Task: estimate the WC result for simple cubic selenium (pressure: 4.5 GPa) (remark: doubtful: it includes the strain energy of another functional's geometry).
Answer: enthalpy with the C2/m phase taken as zero 0.050 meV/atom

Q: What does MACE-MPA-0 (machine-learned potential) give for ordered In0.8Ga0.2P0.8As0.2 [Imm2, orthorhombic]?
A: The modulus of rigidity (Hill average) is 28.31 GPa, the E_VRH is 74.25 GPa, the polycrystalline Poisson's ratio ν (Hill average) is 0.312, the empirical Vickers hardness estimate is 4.274 GPa, the polycrystalline longitudinal sound velocity is 4.721 km s⁻¹ and the shear sound speed (polycrystalline) is 2.470 km s⁻¹.

Task: estimate the SevenNet-0 (machine-learned potential) result for FeCoF4 [Cmmm] (-2.4% uniaxial strain along [010]).
Answer: minimum optical phonon frequency ω_min at the Γ point (imaginary modes negative) 52.10 cm⁻¹

Q: What does DFT-PBE give for Y2GeSiO7 [Pm] (+1% biaxial strain in the (001) plane)?
A: The volume is 13.8 Å^3/atom.

Task: estimate the DFT (LDA) result for Al2ScInO6 [Cm, monoclinic].
Answer: m_e* 0.38 m₀

Task: estimate the DFT-PBE result for VWC2 [Pmm2, orthorhombic].
Answer: cell length a 2.778 Å, b 2.881 Å, cell length c 4.981 Å, density 10.78 g/cm^3, average nearest-neighbor distance ⟨d_NN⟩ 2.157 Å and shortest bond length from W to its first coordination sphere 2.173 Å

Task: estimate the DFT-r2SCAN result for NbZrSrKO6 [P4/nmm, tetragonal] (under biaxial strain of +2.25% in the (001) plane).
Answer: calculated bandgap energy 1.35 eV

Q: What does SevenNet-l3i5 (machine-learned potential) give for In3PAs2 [I-4m2, tetragonal] (under biaxial strain of +3% in the (001) plane)?
A: The volume is 29.5 Å^3/atom.

Task: estimate the EAM (force field) result for B2 NiAl [Pm-3m] (-1% uniaxial strain along [111]).
Answer: minimum optical phonon frequency ω_min at the Γ point (imaginary modes negative) 271.6 cm⁻¹

Q: What does SevenNet-l3i5 (machine-learned potential) give for GaAl2Sb2As [Cm]?
A: The volume is 28.0 Å^3/atom.

Task: estimate the DFT (LDA) result for Bi4LaMg4Na [P2/m, monoclinic].
Answer: m_e* 0.16 m₀

Task: estimate the DFT-PBEsol result for HgCu3S4 [Pm] (at 4.5 GPa).
Answer: electronic density of states near the Fermi level (within about 0.2 eV) 0.643 states/eV per atom

Q: What does DFT-PBEsol give for NiScLaO4 [I4mm, tetragonal] (pressure: 4 GPa)?
A: The cell length a is 3.646 Å, the cell length c is 11.95 Å, the density is 6.407 g/cm^3, the average nearest-neighbor distance ⟨d_NN⟩ is 1.968 Å, the shortest bond length from Sc to its first coordination sphere is 2.025 Å and the d_max from Sc to its first coordination shell is 2.025 Å.

Q: What does DFT-HSE06 give for a 2D form of Ge2Sb2S5?
A: The ionisation energy is 5.79 eV.

Q: What does DFT-HSE06 give for Cu2SeSO8 [Amm2, orthorhombic]?
A: The total magnetic moment per atom is 0.17 μB per atom.

Task: estimate the DFT (LDA) result for NiFe2Mn [P4/mmm, tetragonal] (under uniaxial strain of -1% in the [001] direction) (remark: doubtful).
Answer: electronic density of states near the Fermi level (within about 0.2 eV) 1.346 states/eV per atom, ⟨v_F⟩ 2.828 10⁵ m/s, electron spin polarization in an energy window around E_F -2.70 %, maximum site-projected spin moment 1.185 Bohr magnetons, strain energy E_s 0.750 meV/atom and longitudinal stress in uniaxial tension (+) or compression (−) -2.504 GPa

Q: What does DFT-PBEsol give for Ni2Pd3VSiGe2 [Pm, monoclinic] (under biaxial strain of -2.4% in the (001) plane)?
A: The cell length a is 5.997 Å, the b is 3.485 Å, the cell length c is 6.430 Å, the density is 9.142 g/cm^3, the average nearest-neighbor distance ⟨d_NN⟩ is 2.371 Å and the shortest bond length from Pd to its first coordination sphere is 2.447 Å.

Task: estimate the DFT-PBE result for γ-tungsten trioxide (under biaxial strain of +1.5% in the (001) plane) (remark: doubtful).
Answer: m_e* 0.36 m₀
Measurements on unstrained WO3 (P21/c) find an electron mass of 0.9 m_e (298 K, approximate value).

Task: estimate the DFT-PBEsol result for B2 GdMg [Pm-3m].
Answer: total magnetic moment per atom 3.81 μB per atom
Measurements on GdMg (Pm-3m) find a net moment of 2.5 μB/atom (roughly, the net moment of a canted state, at a low temperature, by magnetisation measurements).

Q: What does DFT-r2SCAN give for Ga2CuInO4 [P-6m2, hexagonal]?
A: The C44 is 40.44 GPa, the polycrystalline Poisson's ratio ν (Hill average) is 0.304, the polycrystalline longitudinal sound velocity is 6.223 km s⁻¹, the shear sound speed (polycrystalline) is 3.303 km s⁻¹ and the Debye temperature from elastic constants is 483.2 K.

Task: estimate the MACE-MPA-0 (machine-learned potential) result for PtMnGe [P4_2/mmc, tetragonal].
Answer: volume 18.1 Å^3/atom

Q: What does DFT-PBEsol give for Co7Fe [P4/mmm, tetragonal]?
A: The density is 9.252 g/cm^3, the average nearest-neighbor distance ⟨d_NN⟩ is 2.445 Å, the cell length a is 3.472 Å, the cell length c is 6.975 Å and the average distance from the Fe site to its 12 nearest neighbors is 2.471 Å.

Q: What does HSE06@PBE give for B6N5P [Cm, monoclinic] (under biaxial strain of +2.4% in the (001) plane)?
A: The calculated E_g (direct) is 3.156 eV.

Q: What does DFT-PBE give for Zn2AsH [P4/mmm, tetragonal]?
A: The Debye temperature from elastic constants is 288.7 K.